wurtzite ZnTe (P63mc), +2.4% biaxial strain in the (0001) plane, other dimensions held by WC -> calculated Eg 0.9 eV; vs observed: ZnTe (P63mc): band gap = 2.3 eV (nanostructure, micro-photoluminescence of single nanowires at room temperature)
Ga2SSe2 (No. 44) by HSE06 hybrid DFT -> calculated Eg 2.4 eV